DFT results

According to DFT-PBEsol, 2H-Si₀.₅Ge₀.₅ has a volume of 21.4 Å^3/atom. According to rVV10, TiWCP(112̄0) surface in R3m (9.4-Å-thick slab) has a density of electronic states g(E) within roughly 0.2 eV on either side of the Fermi level of 0.646 states/eV per atom. According to DFT-PBEsol, tin substituting for antimony (next to 1 Al and 3 In) in In₂AlAsSb₂ in P3m1 (1 of 8 replaced) has a density of electronic states g(E) within roughly 0.4 eV on either side of the Fermi level of 0.133 states/eV per atom. According to DFT-PBEsol, neutral aluminum on the gallium site (4-fold site) in GaAlNAs in P3m1 (32-atom supercell) has a density of electronic states g(E) within roughly 0.4 eV on either side of the Fermi level of 0.108 states/eV per atom. According to DFT-PBE, Br substituting for S (site 2 of 3) in a sheet of W2MoS3Se3 (1 in 9) has an electron affinity (EA) of 3.80 eV. At the rev-vdW-DF2 level, a two-dimensional crystal of rhombohedral CrCl₃ (2 monolayers) shows a maximum local spin moment of 2.843 Bohr magnetons. According to optB86b-vdW, bismuth substituting for hafnium in ordered Hf₀.₅Ti₀.₅Te₂ in P3̄m1 (1 of 4 replaced) has a density of electronic states g(E) within roughly 0.4 eV on either side of the Fermi level of 0.471 states/eV per atom. At the HSE06@PBE level, zinc blende SnC(110) surface in F4̄3m (9.0-Å-thick slab passivated with hydrogen) shows a calculated band gap E_g of 2.48 eV. According to DFT (LDA), the (010) surface of InGa5As6 in Cm (6.2 Å film) has an electron affinity (EA) of 4.96 eV. According to DFT-PBE, neutral interstitial zirconium in SrZrNb₂O₈ in C2 (24-atom supercell) has a largest host-atom relaxation distance of 0.310 Å. According to DFT-PBEsol, a neutral missing gallium atom in ordered In₀.₅Ga₀.₅N in R3m (28-atom supercell) (remark: doubtful) has a calculated largest gap near E_F of 0.251 eV. As measured, In0.5Ga0.5N (alloy, wurtzite, P63mc) has a band gap of 1.75 eV (film, 295 K, optical absorption). At the PET-OMat-S (machine-learned potential) level, ordered W₀.₂₅Mo₀.₇₅N in P6̄m2 shows a volume of 10.2 Å^3/atom. According to HSE06@PBE, the (100) surface of stishovite (SiO2) in P42/mnm (10.6 Å film) has an ionization potential of 9.98 eV. When SiO2 (amorphous) is measured, the ionisation energy is 9.4 eV. According to DFT-PBE, PdAu(001) surface in P2/m (18.4-Å-thick slab) (remark: doubtful: it includes the strain energy of another functional's geometry) has a surface energy σ of 0.95 J m-2. According to DFT-r2SCAN, SrPbTi₂O₆ in Fm3̄m (remark: doubtful: the cell and its end members may not have kept one structure) has a formation energy referenced to the Pm3̄m phases of SrTiO₃ and PbTiO₃ of -0.505 meV atom⁻¹. At the DFT-PBEsol level, I substituting for Se (site 2 of 3) in a sheet of W2Mo2S5Se3 (11.1% I) shows a net spin magnetic moment per cell of 1 Bohr magnetons and a maximum local spin moment of 0.465 Bohr magnetons. According to DFT-PBEsol, CuBS₂(110) surface in I4̄2d (5.3-Å-thick slab) has an ionization potential of 5.65 eV. At the DFT-r2SCAN level, ordered Ta₀.₅Nb₀.₅P in Pc shows a mass density of 8.801 g/cm³, a mean nearest-neighbour (NN) spacing of 2.531 Å, a lattice parameter a of 4.710 Å, a b-axis length of 4.710 Å, a length of lattice vector c of 6.179 Å and a lattice angle β of the conventional cell of 112.4 °. At the DFT-PBE level, a (010) film of Fe3Co (about 8 Å thick ({110} on the underlying cubic axes)) shows a WF of 4.83 eV. At the r²SCAN+rVV10 level, a two-dimensional crystal of CrOCl in Pmmn (2 monolayers) shows a harmonic mean of the directional hole effective masses of 0.853 mₑ and a maximum local spin moment of 2.912 Bohr magnetons. At the DFT-PBE level, a neutral missing antimony atom in rosiaite-type SrSb₂O₆ (27-atom supercell, referenced to the pure elements) (remark: doubtful: it includes the strain energy of another functional's geometry) shows a ΔE_f of 12.68 eV. At the DFT-PBEsol level, neutral boron at an interstitial site in C15 CaIr₂ in Fd3̄m (24-atom supercell) shows a largest host-atom relaxation distance of 0.585 Å. According to DFT-PBEsol, titanium substituting for scandium (site 1 of 2) in ordered Sc₀.₆In₀.₄N in Immm (1 of 9 replaced) (remark: doubtful: it includes the strain energy of another functional's geometry) has a ΔE_sub of 1.24 eV. According to SevenNet-l3i5+D3(BJ) (machine-learned potential), neutral aluminum on the indium site in ordered In₀.₅Al₀.₅N in I4̄2d (32-atom supercell, referenced to the pure elements) has a ΔE_f of -2.45 eV. According to SCAN, a two-dimensional crystal of AlBP₂ has an electron affinity (EA) of 3.53 eV. According to PET-OMat-S (machine-learned potential), boron substituting for carbon (site 2 of 2) in Ta₂NbC₃ in C2/m (1 of 15 replaced) has a ΔE_sub of -0.04 eV. At the rev-vdW-DF2 level, a neutral missing molybdenum atom (site 2 of 2) in Mo₃SnS₈ in P6̄m2 (36-atom supercell, referenced to the pure elements) shows a ΔE_f of 5.83 eV. At the DFT-PBEsol level, ordered GaAs₀.₈Sb₀.₂(010) surface in Imm2 (10.2-Å-thick slab) shows a surface energy σ of 0.66 J m-2. At the DFT (LDA) level, ordered Si₂.₅Ge₀.₅C₂ in Cm (remark: doubtful: it includes the strain energy of another functional's geometry) shows a formation energy of 0.03 eV atom⁻¹. At the PBE+D3(BJ) level, a neutral missing sulfur atom (site 2 of 4) in NbW₃S₈ in Pmm2 (24-atom supercell, referenced to the pure elements) shows a ΔE_f of 3.07 eV. At the DFT-PBEsol level, Sc₃B₅AsP₇ in Pm shows an average distance between each As atom and its closest neighbour of 1.997 Å and an average distance between each P atom and its closest neighbour of 1.946 Å. At the rev-vdW-DF2 level, gold substituting for magnesium in CaMgHf₂P₄ in P4/mmm (1 of 8 replaced) (remark: doubtful: it includes the strain energy of another functional's geometry) shows a ΔE_sub of 1.97 eV.